{"formula": "CaLaPd5As2", "sg": "P4/mmm", "case": "neutral Ca vacancy, 36-atom cell, from the pure elements", "xc": "HSE06 hybrid DFT", "remark": "doubtful: it includes the strain energy of another functional's geometry", "formation energy [eV]": 3.7}
{"formula": "BaCdOS", "sg": "P63mc", "case": "(11-20) surface, 10.4 Å film", "xc": "r²SCAN+D3(BJ)", "ionization potential [eV]": 4.8}
{"formula": "TaWMo", "sg": "#107", "case": "(110) slab, 13.5-Å-thick slab", "xc": "EAM (force field)", "surface energy [J/m²]": 2.2}
{"formula": "TiNi3Al4", "sg": "#139", "case": "(100) slab, 7.7-Å-thick slab", "xc": "GGA-PBEsol", "density of states within about 0.2 eV of the Fermi level [states/eV per atom]": 0.927, "spin polarisation near the Fermi level [%]": 0.93, "largest spin moment on one atom [μB]": 0.103}
{"formula": "Cs2Rb2HgBi2", "sg": "#166", "case": "Te-on-Bi substitution, 1 out of 8", "xc": "r2SCAN meta-GGA", "calculated widest gap near the Fermi level [eV]": 0.533, "calculated gap between filled and empty levels [eV]": 0.000}
{"formula": "Lu4Al3GaC4", "sg": "#8", "xc": "HSE06 hybrid DFT", "density of states within about 0.4 eV of the Fermi level [states/eV per atom]": 0.092, "energy of mixing from LuAlC and LuGaC in the Cmcm structure [meV/atom]": -1.550}
{"formula": "SrAg3Ga2", "sg": "P6/mmm", "case": "neutral Sr vacancy, 36-atom cell", "xc": "r2SCAN meta-GGA", "mean outward shift of the defect site's first shell of neighbours [Å]": -0.073, "largest shift of a host atom [Å]": 0.394}
{"formula": "Ti7AgC8", "sg": "P4/mmm", "case": "far pair", "xc": "HSEsol", "density of states within about 0.4 eV of the Fermi level [states/eV per atom]": 0.173}
{"formula": "HfRuCo2B", "sg": "P2/m", "case": "Ir substituting for Ru, 1 in 6", "xc": "PBEsol+DMFT", "largest lasting moment of a d shell in the paramagnet [μB]": 0.295, "largest instantaneous moment of a d shell [μB]": 1.448}
{"formula": "CoAlSi", "sg": "#216", "case": "Ir-on-Co substitution, 1 out of 8", "xc": "DFT-LDA", "density of states within about 0.4 eV of the Fermi level [states/eV per atom]": 0.596}
{"formula": "PbS", "sg": "P21/m", "case": "Au substituting for Pb (6-fold site), 1 in 16", "xc": "HSE06 hybrid DFT", "calculated widest gap near the Fermi level [eV]": 1.282, "calculated gap between filled and empty levels [eV]": 0.000, "experimental value": "undoped PbS (Fm-3m): band gap = 0.41 eV (powder, diffuse reflectance)"}
{"formula": "Zr2SSe3", "sg": "#31", "case": "2D form, 2 monolayers", "xc": "HSE06+D3", "calculated band gap [eV]": 1.2}
{"formula": "SrAu2SiSe4", "sg": "#23", "xc": "HSE06 hybrid DFT", "calculated band gap [eV]": 1.8}
{"formula": "PaO2", "sg": "#225", "xc": "HSE06 hybrid DFT", "remark": "doubtful: it includes the strain energy of another functional's geometry", "formation energy [eV per atom]": -3.6}
{"formula": "WMoS3Se", "sg": "#12", "xc": "SCAN+rVV10", "hole mass (harmonic mean over directions) [m_e]": 0.791}
{"formula": "ScTe", "sg": "#194", "xc": "MS0", "density of states within about 0.4 eV of the Fermi level [states/eV per atom]": 0.617}